Compound  Space group  Case  Method  Remark  Calculated lowest direct band-gap energy E_dir [eV]  expt.
CdBr2  P-3m1  -  PBEsol+D3(BJ)  -  2.686  CdBr2 (R-3m): band gap = 4.5 eV
4H-GeC  -  (0001)-plane biaxial strain: -2%  LDA  -  3.828  -
MgCd2S3  P6_3mc  -  LDA  -  1.380  -
InGaPAs  R3m  (0001)-plane biaxial strain: -1%  PBEsol  doubtful: the gap is so narrow that the bands may be crossed or inverted  0.113  -
AlBN2  P-6m2  -  GW (G₀W₀@PBE)  -  4.087  -
Sc2GaN3  P-3m1  -  HSEsol  -  3.158  -
HfS3  P2_1/m  -  r²SCAN+rVV10  -  1.498  HfS3 (monoclinic ZrSe3-type, P21/m): smallest direct gap = 2.3 eV (nanostructure, UV-vis-NIR absorption)
alpha-cristobalite SiO2  -  uniaxially strained by -1.5% along [001]  GLLB-SC  -  9.725  unstrained SiO2 (P42/mnm): optical gap = 8.75 eV (single crystal, 290 K, optical absorption threshold)
GeSi4C5  P3m1  in the unit cell of SnSi4C5  GFN1-xTB (tight binding)  -  2.909  -
Li2TaPO6  R3  -  GW (G₀W₀@PBE)  -  5.906  -
AlIn2N3  P-3m1  -  GW (G₀W₀@PBEsol)  -  1.591  -
AgGaSeS  I2_12_12_1  -  PBEsol  -  0.637  AgGaSeS (alloy, I-42d): band gap = 2.33 eV (nanostructure, UV-vis absorption edge extrapolation)
Zn2SSe  P3m1  uniaxially strained by -1% along [11-20]  PBE  -  1.351  -
Ca2GeO4  P63mc  -  HSE03  -  4.228  -
chalcopyrite BeSiN2  -  uniaxially strained by +1.2% along [001]  PBE0@PBE  -  5.579  -
HfZrTi2S8  Cmm2  -1% biaxial strain in the (001) plane  GFN1-xTB (tight binding)  -  0.289  -
MgZn3Cd2O6  Cm  (100)-plane biaxial strain: +2%  PBE  -  0.545  -
LiCdF3  Pm-3m  -  GW (G₀W₀@PBE)  -  7.444  -
HfSnO4  P4/mmm  -  GW (G₀W₀@PBE)  -  1.968  -
ZrTiO4  Pmn2_1  (001)-plane biaxial strain: +1%  LDA  -  3.278  unstrained ZrTiO4 (alloy, Pbcn): band gap = 3.65 eV (diffuse reflectance at room temperature)
MgZn4O5  R3m  -0.75% biaxial strain in the (0001) plane  mBJ  -  2.712  Zn0.8Mg0.2O (alloy, Fm-3m): smallest direct gap = 4.73 eV (film, abstract says band gap)
marcasite-type OsP2  -  uniaxially strained by +1% along [100]  GW (G₀W₀@PBE)  -  1.267  -
Cs2ClBr  P4/mmm  (001) plane strained biaxially by +3.6%, remaining dimensions unchanged  LDA  -  4.500  -
KGaF4  I-4m2  -  revPBE  -  5.032  -
t-Se  -  uniaxially strained by -1% along [11-20]  HSE06@PBE  -  1.671  unstrained Se (P3221): smallest direct gap = 1.95 eV (at an unstated temperature)
SnGe5N8  F-43m  +1.6% uniaxial strain along [001]  GLLB-SC  -  2.293  -
Ca2NI  R-3m  uniaxially strained by -2% along [11-20]  HSE06@PBE  -  3.474  -
SiGe  I-4m2  (001)-plane biaxial strain: -0.8%  HSE06@PBE  -  1.163  -
2H-Si  -  -  LDA  -  0.986  Si (Fd-3m): smallest direct gap = 3.5 eV (single crystal, approximate)
cubic perovskite LaAlO3  -  (001) plane strained biaxially by +2.4%, remaining dimensions unchanged  HSE06@PBE  -  5.120  unstrained LaAlO3 (perovskite, R-3c): band gap = 5.6 eV
YScTaNbO8  P2  uniaxially strained by -1.2% along [001]  LAK  -  4.489  -
antiperovskite Ca3SnO  Pm-3m  -  HSEsol  -  0.397  -